Zr<sub>2</sub>SnCGe<sub>2</sub> in #119 ((001) biaxial strain, ε = -3%) was studied in r2SCAN, where its average DOS within approximately ±0.2 eV of the Fermi level equals 0.405 states/eV per atom and its mean biaxial stress (tension positive) equals -2.178 GPa. intermetallic AuBi<sub>4</sub> in #68 was studied in r2SCAN, where its average DOS within approximately ±0.2 eV of the Fermi level equals 0.362 states/eV per atom. Within TPSS, the hafnium titanium nitride HfTi<sub>2</sub>N<sub>3</sub> in #139 ((100) biaxial strain, ε = -1.2%) is found to have an average DOS within approximately ±0.2 eV of the Fermi level of 0.355 states/eV per atom. Within vdW-DF2, selenium in #51 ((100) biaxial strain, ε = +1.2%) is found to have an average DOS within approximately ±0.2 eV of the Fermi level of 0.670 states/eV per atom, an E<sub>strain</sub> of 1.869 meV atom⁻¹ and a mean biaxial stress (tension positive) of 0.732 GPa. TiCoGe2 in P4/mmm was studied in SCAN, where its average DOS within approximately ±0.2 eV of the Fermi level equals 0.435 states/eV per atom, its average electron speed at the Fermi level equals 3.627 10⁵ m/s, its spin polarization P close to the Fermi level equals -3.53 % and its maximum atom-resolved spin moment equals 0.813 μB. ZrWSeTe<sub>3</sub> in #156 (-0.75% axial strain in the [1-100] direction) was studied in rev-vdW-DF2, where its average DOS within approximately ±0.2 eV of the Fermi level equals 0.348 states/eV per atom. Within PBE, Ge3Si2C3 in P3m1 is found to have an average DOS within approximately ±0.2 eV of the Fermi level of 0.266 states/eV per atom. Ta<sub>4</sub>CN<sub>3</sub> in #65 was studied in PBE, where its average DOS within approximately ±0.2 eV of the Fermi level equals 0.346 states/eV per atom. Within PBE, the molybdenum nickel silicide MoNiSi<sub>4</sub> in #166 (under 2.5 GPa pressure) (remark: doubtful) is found to have an average DOS within approximately ±0.2 eV of the Fermi level of 0.272 states/eV per atom. Within PBE, Mn3Te4 in R-3m (on the lattice of Pt3Te4) is found to have an average DOS within approximately ±0.2 eV of the Fermi level of 0.613 states/eV per atom, a spin polarization P close to the Fermi level of 34.39 % and a maximum atom-resolved spin moment of 3.942 μB. intermetallic Co<sub>2</sub>PtNi in #12 was studied in PBEsol, where its average DOS within approximately ±0.2 eV of the Fermi level equals 1.060 states/eV per atom, its average electron speed at the Fermi level equals 2.957 10⁵ m/s, its spin polarization P close to the Fermi level equals -67.41 % and its maximum atom-resolved spin moment equals 1.747 μB. Within LDA, Ti<sub>2</sub>Si<sub>3</sub>C<sub>3</sub>Sn<sub>2</sub> in #160 is found to have an average DOS within approximately ±0.2 eV of the Fermi level of 0.656 states/eV per atom, a spin polarization P close to the Fermi level of 5.65 % and a maximum atom-resolved spin moment of 0.379 μB. Within r2SCAN, Bi2RuAlO6 in P4/mmm (on the lattice of Bi2RuFeO6) is found to have an average DOS within approximately ±0.2 eV of the Fermi level of 0.381 states/eV per atom. the tantalum titanium silicide TaTiSi<sub>2</sub> in #166 was studied in r2SCAN, where its average DOS within approximately ±0.2 eV of the Fermi level equals 0.548 states/eV per atom and its average electron speed at the Fermi level equals 4.510 10⁵ m/s. intermetallic LiMg in #187 (+1.5% biaxial strain in (10-10), no Poisson relaxation) was studied in PBEsol, where its average DOS within approximately ±0.2 eV of the Fermi level equals 0.485 states/eV per atom, its average electron speed at the Fermi level equals 8.266 10⁵ m/s, its E<sub>strain</sub> equals 1.545 meV atom⁻¹ and its mean biaxial stress (tension positive) equals 0.784 GPa. Measurements on FePd (P4/mmm) find an ordered moment of 3.01 μB (for Fe, extrapolated from room temperature to 0 K, by neutron diffraction). L10 iron palladium in #123 was studied in WC, where its average DOS within approximately ±0.2 eV of the Fermi level equals 0.637 states/eV per atom, its average electron speed at the Fermi level equals 4.839 10⁵ m/s, its spin polarization P close to the Fermi level equals -56.12 % and its maximum atom-resolved spin moment equals 2.934 μB.